First-principles data

HSE06+D3 gives rock-salt EuSe a bulk modulus of 49 GPa. Experimentally, it has a bulk modulus of 48 GPa (cubic).
r2SCAN+D3 gives Cu in Fm3̄m, no. 225 a bulk modulus of 176 GPa. In the lab, it shows a bulk modulus of 140 GPa (cold-drawn).
rev-vdW-DF2 gives rutile CoF₂ a bulk modulus of 110 GPa. In the lab, CoF2 (P42/mnm) shows a bulk modulus of 102 GPa.
PBEsol, Reuss's bound at 300 K, on the crystal relaxed again in that predicts that sperrylite (PtAs₂) has a bulk modulus of 150 GPa. Experiment gives PtAs2 (Pa-3) a bulk modulus of 224 GPa (cubic pyrite, powder, synchrotron X-ray diffraction in diamond anvil cell).